Computed values

CdGeSe2 in P4mm / LDA / density of states N(E) averaged over approximately EF ± 0.2 eV 0.301 states/eV per atom / mean Fermi speed 4.365 10⁵ m/s
CaGaN in P4/nmm, +0.8% (001) biaxial strain / LDA / density of states N(E) averaged over approximately EF ± 0.2 eV 0.142 states/eV per atom / total energy per atom referenced to zero strain 1.093 meV per atom / average of the two in-plane principal stresses (tension taken as positive) 1.471 GPa
Co in Fm-3m / r2SCAN / density of states N(E) averaged over approximately EF ± 0.2 eV 0.645 states/eV per atom / mean Fermi speed 5.398 10⁵ m/s / degree of spin polarisation around EF -60.69 % / maximum spin magnetic moment on a single atom 1.875 μ_B [experiment: Co (cubic close-packed (fcc), nanocrystalline, Fm-3m): ordered moment = 1.8 μB (film, 21.6 nm, for Co, 300 K, SQUID magnetometry)]
WSiC2 in P63mc, at 5 GPa / PW91 / density of states N(E) averaged over approximately EF ± 0.2 eV 0.454 states/eV per atom
Fe2Co3Ni3 in P-4m2, -0.8% (001) biaxial strain / PBEsol / density of states N(E) averaged over approximately EF ± 0.2 eV 0.756 states/eV per atom / degree of spin polarisation around EF -59.09 % / maximum spin magnetic moment on a single atom 2.704 μ_B / total energy per atom referenced to zero strain 1.513 meV per atom / average of the two in-plane principal stresses (tension taken as positive) -2.272 GPa
Li3In in I4/mmm / r2SCAN / density of states N(E) averaged over approximately EF ± 0.2 eV 0.358 states/eV per atom / mean Fermi speed 7.359 10⁵ m/s
LaMnRuSi2 in I-4m2, +1.5% axial strain in the [100] direction / PBEsol / density of states N(E) averaged over approximately EF ± 0.2 eV 0.518 states/eV per atom / degree of spin polarisation around EF -9.75 % / maximum spin magnetic moment on a single atom 2.445 μ_B / total energy per atom referenced to zero strain 1.914 meV per atom / stress along the uniaxial loading direction (positive for tension) 2.358 GPa
FeB-type TiSi in Pnma, -1.5% uniaxial strain along [010] / PBE / density of states N(E) averaged over approximately EF ± 0.2 eV 0.328 states/eV per atom / total energy per atom referenced to zero strain 2.294 meV per atom / stress along the uniaxial loading direction (positive for tension) -3.125 GPa
WTiO4 in Cmmm, -0.75% (001) biaxial strain / PBEsol / density of states N(E) averaged over approximately EF ± 0.2 eV 0.583 states/eV per atom / total energy per atom referenced to zero strain 1.819 meV per atom / average of the two in-plane principal stresses (tension taken as positive) -3.253 GPa
α-Ti in P63/mmc / r2SCAN / density of states N(E) averaged over approximately EF ± 0.2 eV 0.908 states/eV per atom / mean Fermi speed 3.146 10⁵ m/s / shear modulus (VRH average) 56.11 GPa / polycrystalline Young's modulus (Hill) 145.6 GPa / elastic stiffness constant C11 197.9 GPa / elastic stiffness constant C12 82.94 GPa [experiment: shear modulus = 43 GPa (approximate), Young's modulus = 107 GPa (>99% pure), C11 = 162.4 GPa (hcp, single crystal, 298 K), C12 = 90 GPa (α (hcp), single crystal, 298 K)]
Hf2NbO6 in P-3m1 / PBE / density of states N(E) averaged over approximately EF ± 0.2 eV 0.685 states/eV per atom
WMoN2 in P3m1, -3% biaxial strain in the (0001) plane / RPBE / density of states N(E) averaged over approximately EF ± 0.2 eV 0.355 states/eV per atom